Simulation summary

hafnium tungsten titanium carbide (HfWTi3C5) (R3m), under biaxial strain of -1% in the (0001) plane
functional: PET-OMat-S (machine-learned potential)
volume: 10.6 Å³/atom

Th2BiO2I (P4mm)
functional: MACE-MPA-0 (machine-learned potential)
Hill shear modulus: 36.29 GPa
Hill-averaged Young's modulus: 88.81 GPa
stiffness matrix element C11: 128.3 GPa
stiffness matrix element C12: 70.33 GPa
stiffness matrix element C13: 41.07 GPa
stiffness matrix element C33: 40.24 GPa

cubic RbCaF3
functional: PBE0@PBE
computed smallest direct gap: 9.642 eV
experiment: band gap = 10.8 eV (perovskite, impurity luminescence excitation spectrum)

gallium tantalum oxide (GaTaO4) (I41/amd)
functional: PBE0@PBE
computed bandgap energy: 6.47 eV
experiment: GaTaO4 (P2/c): band gap = 4.61 eV (powder, diffuse reflectance)